r2SCAN predicts that Ag2F5 [P4/m] has a volume of 18.5 Å³/atom. Experimentally, Ag2F5 (P-1) has a volume of 13.96 Å³/atom (diffraction).
r2SCANh predicts that SrCdO₂ [R3̄m, No. 166] has a volume of 14.7 Å³/atom.
r2SCAN gives Na₁₄Cd₂O₉ [P3̄, No. 147] a volume of 14.7 Å³/atom.
r2SCAN+rVV10 predicts that Li₂CrF₆ [P4₂/mnm, No. 136] has a volume of 10.0 Å³/atom. In experiments on Li2CrF6 (P21/c), the volume is 10.38 Å³/atom (diffraction).
r2SCAN gives Gd2OsH6 [Fm-3m] a volume of 10.6 Å³/atom.
r2SCAN+rVV10 predicts that LiCaGaN₂ [P2₁/c, No. 14] has a volume of 11.6 Å³/atom.
r2SCAN+rVV10 predicts that ordered Cs₀.₅Rb₀.₅BeVO₄ [P3̄m1, No. 164] has a volume of 14.4 Å³/atom.
r2SCAN+rVV10 predicts that Ca₅GeAs₂ [Ama2, No. 40] has a volume of 26.8 Å³/atom.
r2SCAN+rVV10 gives As₂TeS₂ [Cm, No. 8] a volume of 28.3 Å³/atom.
r2SCAN+U+rVV10 gives MnCl₃ [C2/c, No. 15] a volume of 21.5 Å³/atom.
r2SCAN gives LaPtAl [Pnma, No. 62] a volume of 21.8 Å³/atom.
r2SCAN gives MgAlSiN₃ [P2₁, No. 4] a volume of 10.5 Å³/atom.